{"formula": "MgHg₂S₂Se", "sg": "I-4m2, #119", "xc": "PBE+D3(BJ)", "m_e* [m₀]": 0.06}
{"formula": "CsBiF4", "sg": "R-3m", "case": "at 6 GPa", "xc": "rev-vdW-DF2", "hole eff. mass (directional harmonic avg.) [m₀]": 1.753}
{"formula": "Pd4GeSi", "sg": "P-6m2", "xc": "DFT-LDA", "D(E) averaged from about 0.2 eV below to about 0.2 eV above E_F [states/eV per atom]": 0.520}
{"formula": "ordered In₀.₅Ga₀.₅S", "sg": "R3m, #160", "case": "at the lattice parameters of InGaSe₂", "xc": "HSE06@PBE", "calculated minimum direct energy gap [eV]": 1.124}
{"formula": "CoCd₂MgO₄", "sg": "R3m, #160", "xc": "CHGNet 0.3.0 (machine-learned potential)", "remark": "not the ground state", "lowest zone-center optical phonon frequency (negative if imaginary) [cm-1]": 37.68}
{"formula": "MgLiBO₃", "sg": "C2/c, #15", "xc": "DFT (PBEsol)", "lowest zone-center optical phonon frequency (negative if imaginary) [cm-1]": -99.14, "average high-frequency dielectric constant": 2.898, "long-wavelength refractive index n_∞ averaged over polarisation directions": 1.702}
{"formula": "ZnF₂", "sg": "Fm-3m, #225", "measured": "ZnF2 (P42/mnm): formation enthalpy -764.4 kJ/mol (298 K, fluorine bomb calorimetry)", "xc": "PBE+D3", "heat of formation [eV/atom]": -2.2}
{"formula": "Sn4Ge2Se3Te3", "sg": "P2/m", "case": "at 2 GPa", "xc": "DFT (PBEsol)", "calculated E_gap [eV]": 0.0}
{"formula": "Sn₆SrN₈", "sg": "Imm2, #44", "xc": "DFT (PBEsol)", "m_e* [m₀]": 0.52}
{"formula": "AlGaLa₂O₆", "sg": "C2/m, #12", "xc": "DFT (PBE)", "heat of formation [eV/atom]": -2.9}
{"formula": "Rb5NaSe3", "sg": "P-62m", "xc": "DFT (PBEsol)", "calculated minimum direct energy gap [eV]": 1.076}
{"formula": "InGa2N3", "sg": "I-4m2", "case": "+2% uniaxial strain along [001], other dimensions held", "xc": "DFT (PBE)", "m_e* [m₀]": 0.05}
{"formula": "ordered Hg₀.₅Zn₀.₅S", "sg": "R3m, #160", "case": "(0001) in-plane biaxial strain of +3%, no out-of-plane cell relaxation", "xc": "Stillinger-Weber (force field)", "remark": "without LO-TO splitting", "highest-frequency Γ mode without LO–TO splitting [cm-1]": 417}
{"formula": "AlIn₇As₃Sb₅", "sg": "P3m1, #156", "xc": "DFT (PBEsol)", "volume per atom [Å³/atom]": 31}
{"formula": "Na3OCl", "sg": "Pm-3m", "case": "+2% biaxial strain in the (001) plane, other dimensions held", "xc": "r2SCAN meta-GGA", "lowest zone-center optical phonon frequency (negative if imaginary) [cm-1]": 60.43, "average high-frequency dielectric constant": 2.650, "long-wavelength refractive index n_∞ averaged over polarisation directions": 1.628, "birefringence (n_e − n_o)": -0.005}
{"formula": "GeSi2O6", "sg": "C2", "case": "on the lattice of SnSi2O6", "xc": "HSE06@PBE", "calculated E_gap [eV]": 6.2}
{"formula": "Ir₄ScSr", "sg": "F-43m, #216", "case": "+4.5% biaxial strain parallel to (001)", "xc": "SevenNet-l3i5 (machine-learned potential)", "strain-induced change in total energy [meV atom⁻¹]": 26.39, "half-trace of the in-plane stress tensor (compression negative) [GPa]": 4.933}
{"formula": "MoSSe", "sg": "P6₃mc, #186", "case": "+0.75% biaxial strain parallel to (0001)", "measured": "MoSSe (Janus 1H monolayer, P3m1): optical gap 1.75 eV (monolayer, 77 K, photoluminescence)", "xc": "HSE06@PBE", "calculated E_gap [eV]": 1.1}
{"formula": "BiSbTe₃", "sg": "C2/m, #12", "xc": "rVV10", "volume per atom [Å³/atom]": 35}
{"formula": "L1₁-ordered CuPt", "case": "+2% uniaxial deformation along [0001], cell otherwise fixed", "xc": "DFT (PBE)", "D(E) averaged from about 0.2 eV below to about 0.2 eV above E_F [states/eV per atom]": 0.438, "⟨v_F⟩ [10⁵ m/s]": 7.439, "strain-induced change in total energy [meV atom⁻¹]": 5.301, "stress along the uniaxial loading direction (positive for tension) [GPa]": 5.861}
{"formula": "B32 CdLi", "xc": "WC", "lowest zone-center optical phonon frequency (negative if imaginary) [cm-1]": 131.1}
{"formula": "Al₂GaInP₄", "sg": "P3m1, #156", "case": "+3% biaxial strain parallel to (0001)", "xc": "PBE0", "calculated E_gap [eV]": 2.2}
{"formula": "quartz (SiO₂)", "sg": "P3₁21, #152", "measured": "formation enthalpy -911 kJ/mol (α quartz, 298.15 K)", "xc": "MACE-MPA-0+D3(BJ) (machine-learned potential)", "heat of formation [eV/atom]": -3.0}
{"formula": "fcc Cu", "measured": "shear modulus 45.5 GPa (polycrystal, 291 K, worked, oscillation method), Young's modulus 120 GPa (293 K, soft), C11 169.1 GPa (295 K, reviewed average of published adiabatic measurements), C12 122 GPa (cubic, single crystal, 298 K, adiabatic)", "xc": "revPBE", "D(E) averaged from about 0.2 eV below to about 0.2 eV above E_F [states/eV per atom]": 0.309, "⟨v_F⟩ [10⁵ m/s]": 10.83, "Hill shear modulus [GPa]": 47.53, "Young's modulus (Voigt–Reuss–Hill average) [GPa]": 126.7, "stiffness matrix element C11 [GPa]": 159.7, "stiffness matrix element C12 [GPa]": 110.2}
{"formula": "NbHfCN", "sg": "P4/mmm, #123", "case": "+1% biaxial strain parallel to (001)", "xc": "DFT (PBE)", "volume per atom [Å³/atom]": 12}
{"formula": "CsCl-type RuTi", "case": "(110) in-plane biaxial strain of +1.6%, no out-of-plane cell relaxation", "measured": "unstrained RuTi (B2, Pm-3m): band gap 0 eV (a metal, no gap)", "xc": "DFT-LDA", "calculated E_gap [eV]": 0.0}
{"formula": "NbVS₄", "case": "two-dimensional crystal", "xc": "revPBE", "magnetization M [μB per atom]": 0.3}
{"formula": "Y₂InScO₆", "sg": "R3, #146", "xc": "DFT (PBEsol)", "volume per atom [Å³/atom]": 13}
{"formula": "Cs2Rb2Mn2O5", "sg": "C2/c", "xc": "PBE+U", "heat of formation [eV/atom]": -1.7}
{"formula": "CaLi₄Se₂I₂", "sg": "P4/mmm, #123", "xc": "MACE-MPA-0 (machine-learned potential)", "Hill shear modulus [GPa]": 9.88, "Young's modulus (Voigt–Reuss–Hill average) [GPa]": 25.53, "stiffness matrix element C11 [GPa]": 33.87, "stiffness matrix element C12 [GPa]": 14.42, "stiffness matrix element C13 [GPa]": 14.96, "stiffness matrix element C33 [GPa]": 27.77}
{"formula": "TaSbO₅", "sg": "Pmc2₁, #26", "xc": "DFT (PBE)", "remark": "doubtful: it includes the strain energy of another functional's geometry", "heat of formation [eV/atom]": -2.0}
{"formula": "TaYMg₂O₆", "sg": "P4/mmm, #123", "xc": "SevenNet-l3i5 (machine-learned potential)", "lowest zone-center optical phonon frequency (negative if imaginary) [cm-1]": -321.8}